Calculated properties

PBEsol run on Sc2ZrN3 [Immm], -0.5% uniaxial strain along [010] finished: volume = 11.3 Å³/atom
PBEsol run on Hf2Mo intermetallic [I4/mmm, tetragonal], with the lattice vectors of Ti2Mo (remark: without LO-TO splitting) finished: highest zone-center phonon = 208 cm-1
r2SCAN run on Y3Zn2CdIn6 intermetallic [C2/m, monoclinic] finished: calculated band gap = 0.00 eV
MACE-MPA-0 (machine-learned potential) run on tetragonal NbYO4 [I41/a, tetragonal] finished: volume = 13.0 Å³/atom [expt.: NbYO4 (C2/c): volume = 12.22 Å³/atom (diffraction)]
AM05 run on GaAl6As5Bi2 [R3m, rhombohedral] finished: calculated band gap = 0.00 eV
LDA run on cubic perovskite NbBaO3 finished: lowest optical phonon at the zone centre (negative if imaginary) = 134.8 cm⁻¹
r2SCAN+rVV10 run on VNbW2C2 [Pm] finished: density of states within about 0.2 eV of the Fermi level = 0.425 states/eV per atom
PBEsol run on Y2ScInN4 (yttrium scandium indium nitride) [I4/mmm, tetragonal] finished: hole mass (harmonic mean over directions) = 0.282 m_e, shear modulus (Hill average) = 118.9 GPa, Young's modulus (Hill average) = 291.0 GPa, elastic constant C11 = 325.6 GPa, elastic constant C12 = 100.5 GPa
PBEsol run on LiMgBi intermetallic [R-3m, rhombohedral] finished: hole mass (harmonic mean over directions) = 0.132 m_e, shear modulus (Hill average) = 20.51 GPa, Young's modulus (Hill average) = 50.44 GPa, Poisson's ratio (Hill average) = 0.229, longitudinal speed of sound in a polycrystal = 3.359 km/s
r2SCAN run on Zn2GaBiO6 (zinc gallium bismuth oxide) [R3, rhombohedral] finished: formation energy = -1.46 eV/atom
r2SCAN+D3(BJ) run on ordered ReS1.5Se0.5 [Pm, monoclinic] finished: density of states within about 0.2 eV of the Fermi level = 0.272 states/eV per atom
PBEsol+DMFT run on VTaSi2Sb2 [P4mm, tetragonal] finished: largest lasting moment of a d shell in the paramagnet = 0.140 μB, largest instantaneous moment of a d shell = 1.828 μB, mass enhancement of the quasiparticles = 1.133
HSE06 run on HfVW2 intermetallic [F-43m, cubic], with the lattice vectors of NbVW2 finished: density of states within about 0.2 eV of the Fermi level = 0.948 states/eV per atom, mean Fermi velocity = 5.924 10⁵ m/s
vdW-DF2 run on SrZn2O3 (strontium zinc oxide) [Immm, orthorhombic], -3% isotropic strain within the (001) plane finished: calculated band gap = 1.25 eV
r2SCANh run on BN [P-6m2, hexagonal] finished: calculated smallest direct gap = 5.849 eV [expt.: BN (hexagonal (layered), P63/mmc): smallest direct gap = 6.42 eV (film, 300 K, photocurrent excitation spectroscopy)]
PET-MAD-S 1.6 (machine-learned potential) run on SrGe2Cl6 [C2/m, monoclinic] (remark: doubtful: it includes the strain energy of another functional's geometry) finished: formation energy = -1.48 eV/atom
AM05 run on In3PAsSb [C2221, orthorhombic] finished: calculated band gap = 0.00 eV
PET-MAD-S 1.6 (machine-learned potential) run on NaInS (sodium indium sulfide) [Cmcm, orthorhombic] (remark: without LO-TO splitting) finished: highest zone-center phonon = 274 cm-1
BEEF-vdW run on ordered Si0.5Ge0.5 [P-3m1, trigonal], -0.75% isotropic strain within the (0001) plane finished: energy relative to the unstrained cell = 1.587 meV/atom, mean in-plane stress, positive in tension = -1.474 GPa
PBE0 run on MgGeN2 [P3m1] finished: calculated band gap = 2.18 eV [expt.: MgGeN2 (Pna21): band gap = 4.28 eV (film, optical transmittance)]
PBEsol run on In5Ga2Sb7 (indium gallium antimonide) [I-4m2, tetragonal] finished: shear modulus (Hill average) = 22.32 GPa, Young's modulus (Hill average) = 57.41 GPa, elastic constant C11 = 77.83 GPa, elastic constant C12 = 21.50 GPa, elastic constant C13 = 34.59 GPa, elastic constant C33 = 65.20 GPa
PBEsol run on MgZrZn2 intermetallic [P4/mmm, tetragonal] finished: lowest optical phonon at the zone centre (negative if imaginary) = 129.1 cm⁻¹
HSE06 run on MoAgGa2 intermetallic [P4/mmm, tetragonal] finished: elastic constant C33 = 211.1 GPa, elastic constant C44 = 74.30 GPa, Poisson's ratio (Hill average) = 0.313, longitudinal speed of sound in a polycrystal = 5.052 km/s, transverse speed of sound in a polycrystal = 2.636 km/s, elastic Debye temperature = 353.2 K
r2SCAN run on AuAsTe4 [C2/m, monoclinic], pressurized to 6 GPa finished: volume = 25.0 Å³/atom